Simulation summary

Bi2TiWO8 (C2, monoclinic) (-1.2% uniaxial strain parallel to [010]) was studied in DFT-PBE, where its longest W–neighbour distance in the first coordination sphere equals 1.892 Å and its ⟨ε_⊥⟩ equals 0.212 %. Within MACE-MPA-0 (machine-learned potential), NiY2O4 (I4/mmm, tetragonal) is found to have an elastic stiffness constant C11 of 314.6 GPa, an elastic stiffness constant C12 of 73.25 GPa, an elastic stiffness constant C13 of 128.2 GPa, an elastic stiffness constant C33 of 371.5 GPa and an elastic stiffness constant C44 of -16.53 GPa. Within MEAM (force field), 2H-aluminium nitride (biaxial ε_∥ = +2.4%, (11-20) plane) is found to have a volume of 11 Å3/atom. Experiment gives unstrained AlN (P63mc) a volume of 10.43 Å³/atom (diffraction). Within revPBE+D3(BJ), 2H-AgGaO2 (P63/mmc) (remark: doubtful: it includes the strain energy of another functional's geometry) is found to have a relative energy vs. the I-42d polymorph of -110.5 meV per atom. trinickel silicide (Pm-3m, cubic) (biaxial ε_∥ = +3.6%, (111) plane) was studied in GFN1-xTB (tight binding), where its minimum optical phonon frequency ω_min at the Γ point (imaginary modes negative) equals -101.7 cm-1. Within PBE+U, EuPt2C2 (Fddd, orthorhombic) is found to have a volume of 15 Å3/atom. Within DFT-r2SCAN, NaBiO2 (R-3m) (remark: doubtful: it includes the strain energy of another functional's geometry) is found to have a relative energy vs. the P4mm polymorph of 153.5 meV per atom. Within Stillinger-Weber (force field), ordered Cd0.2Zn0.8S (R3m, rhombohedral) (biaxial ε_∥ = -2.4%, (10-10) plane) is found to have a total energy per atom referenced to zero strain of 10.35 meV per atom and an average in-plane stress (σ_xx + σ_yy)/2 (tensile > 0) of -3.519 GPa. 4H-zinc monosulfide (P63mc, hexagonal) (biaxial ε_∥ = -4.5%, (0001) plane) was studied in DFT-PBE (remark: without LO-TO splitting), where its maximum zone-center phonon frequency (no LO-TO splitting) equals 347 cm-1. In the lab, unstrained ZnS (F-43m) shows a highest zone-centre phonon of 277.5 cm⁻¹ (16 K, Raman scattering). Within DFT-PBE, NbNO (I41md) (at 8 GPa) is found to have a minimum optical phonon frequency ω_min at the Γ point (imaginary modes negative) of 89.60 cm-1, a direction-averaged optical dielectric constant of 8.970 and a directionally averaged long-wavelength refractive index of 2.995. chalcopyrite CuInSe2 (I-42d) (-2% uniaxial strain along [001]) was studied in DFT-PBEsol, where its volume equals 24 Å3/atom. Experimentally, unstrained CuInSe2 (I-42d) has a volume of 24.26 Å³/atom (diffraction). Within DFT-PBE, CaMgNb2P4 (P4/mmm) is found to have an elastic stiffness constant C44 of 47.51 GPa, a ν_H of 0.267, a longitudinal sound velocity v_l (polycrystalline) of 6.652 km s⁻¹, a transverse elastic wave velocity in the polycrystal of 3.752 km s⁻¹ and a Debye temperature Θ_D from the average sound velocity of 474.1 K.